DFT results

36H-SiC [P3m1] by PET-MAD-S 1.6+D3(BJ) (machine-learned potential) -> formation enthalpy -0.36 eV atom⁻¹ [experimental value: SiC (phase not stated): formation enthalpy = -65.3 kJ/mol (298 K, marked uncertain)]
monoclinic CdSr₂GeN [P2₁/m], (001)-plane biaxial strain: -2% by r2SCAN+D3(BJ) -> volume 23.9 Å³/atom
rhombohedral COS [R3m] by TASK -> m_h* (harmonic average over directions) 5.153 m_0
rhombohedral ZnSnO₃ (zinc tin oxide) [R32] by DFT-r2SCAN -> elastic modulus C13 114.6 GPa, elastic modulus C33 268.9 GPa, elastic modulus C44 57.86 GPa, Poisson's ratio (Voigt–Reuss–Hill average) 0.347, longitudinal wave velocity of the polycrystalline aggregate 6.204 km s⁻¹, transverse acoustic velocity v_T in polycrystalline form 3.002 km s⁻¹
orthorhombic Ir₂InB (iridium indium boride) [Cmcm], under uniaxial strain of +1% in the [010] direction by DFT-PBEsol -> energy relative to the unstrained structure 1.089 meV per atom, axial stress under uniaxial loading (tensile positive) 2.591 GPa
orthorhombic CS₂ [Pnma], at 0.5 GPa by MACE-MPA-0+D3(BJ) (machine-learned potential) (remark: doubtful: it relaxed to a cell whose proportions differ from the given one's by over 8%; without LO-TO splitting) -> maximum zone-center phonon frequency (no LO-TO splitting) 1536 cm-1 [experimental value: CS2 (Cmce) at ambient pressure: highest zone-centre phonon = 1530 cm⁻¹ (ATR infrared)]
monoclinic intermetallic CsRbAgBi [P2₁/m] by DFT-HSE06 -> formation enthalpy -0.39 eV atom⁻¹
Li4CrFe3O8 [P2/m], -1.6% biaxial strain in the (001) plane by DFT-PBEsol (remark: doubtful) -> volume 7.9 Å³/atom
tetragonal ordered Mg₀.₂₅Zn₀.₇₅Ni [P4/mmm], lattice parameters set to MgPd₄Zn₃ values by DFT-PBEsol -> elastic modulus C33 76.53 GPa, elastic modulus C44 55.43 GPa, Poisson's ratio (Voigt–Reuss–Hill average) 0.242, longitudinal wave velocity of the polycrystalline aggregate 3.973 km s⁻¹, transverse acoustic velocity v_T in polycrystalline form 2.318 km s⁻¹, elastic-constant Debye temperature T_D 317.0 K
LiCuN [Pmn21] by DFT-PBEsol -> DOS within ~0.2 eV of E_F 0.459 states/eV per atom
rhombohedral MgBa₂N₆C₆O₆ [R-3] by DFT-r2SCAN -> electron band mass 1.58 m_0
orthorhombic intermetallic Ca₂Pt₂Li [Immm] by DFT-PBEsol -> theoretical band gap 0.00 eV